Calculated properties

With OFR2, we obtain for Al1 Co1 Ni5 (I4mm) a N(E) within ~0.2 eV of EF of 1.137 states/eV per atom, a spin polarisation in the vicinity of the Fermi level of -65.63 % and a highest spin moment of any atom of 1.784 μ_B.
Calculations on Co1 Cu1 Ni1 Ti1 (F-43m) with r²SCAN+SOC (remark: doubtful: a missing or small moment may come from starting with too little spin, or none) yield a N(E) within ~0.2 eV of EF of 0.848 states/eV per atom.
Calculations on Co5 Ir1 Pt2 (Amm2) with HSE12 yield a N(E) within ~0.2 eV of EF of 0.244 states/eV per atom, a spin polarisation in the vicinity of the Fermi level of -15.64 % and a highest spin moment of any atom of 2.408 μ_B.
With BEEF-vdW, we obtain for Co1 Fe3 (P2/m) a N(E) within ~0.2 eV of EF of 0.485 states/eV per atom, an average band velocity magnitude at EF of 4.436 10⁵ m/s, a spin polarisation in the vicinity of the Fermi level of -34.90 % and a highest spin moment of any atom of 2.563 μ_B.
Calculations on Ga1 Mn1 Pd2 (Fm-3m) (with the lattice vectors of Co2MnGa) with rVV10 yield a N(E) within ~0.2 eV of EF of 0.511 states/eV per atom, an average band velocity magnitude at EF of 5.140 10⁵ m/s, a spin polarisation in the vicinity of the Fermi level of -29.26 % and a highest spin moment of any atom of 3.351 μ_B.
Calculations on V2MoSi2 (P4/mbm) (on the lattice of Ta2MoSi2) with r²SCAN yield a N(E) within ~0.2 eV of EF of 0.843 states/eV per atom, a polycrystalline shear modulus in the Voigt-Reuss-Hill approximation of 84.78 GPa, an E_Hill of 206.2 GPa, a c11 of 274.4 GPa, a c12 of 102.8 GPa and a c13 of 57.42 GPa.
Calculations on γ′-Ni3Al (ε_[111] = +1.6%, uniaxial) with HSE06 yield a N(E) within ~0.2 eV of EF of 0.214 states/eV per atom, a spin polarisation in the vicinity of the Fermi level of 18.65 % and a highest spin moment of any atom of 0.562 μ_B. Experimentally, unstrained Ni3Al (cubic Cu3Au type (L1_2), Pm-3m) has an ordered moment of 0.075 μB (for Ni, magnetisation).
With vdW-DF3-opt1, we obtain for Nb2VW (P4/mmm) a N(E) within ~0.2 eV of EF of 1.201 states/eV per atom and an average band velocity magnitude at EF of 4.778 10⁵ m/s.
Calculations on Mn5Pd (Amm2) with r²SCAN yield a N(E) within ~0.2 eV of EF of 1.220 states/eV per atom.
Calculations on HfNbS3Te (P3m1) (+1.5% uniaxial strain along [1-100]) with HSE06 yield a N(E) within ~0.2 eV of EF of 0.321 states/eV per atom.
Calculations on Fe6 Ir1 Si1 (R-3m) with HSE12 yield a N(E) within ~0.2 eV of EF of 0.145 states/eV per atom, a spin polarisation in the vicinity of the Fermi level of 49.63 % and a highest spin moment of any atom of 3.412 μ_B.
Calculations on L21 UNi2In with MS0 yield a N(E) within ~0.2 eV of EF of 1.370 states/eV per atom and an average band velocity magnitude at EF of 2.062 10⁵ m/s.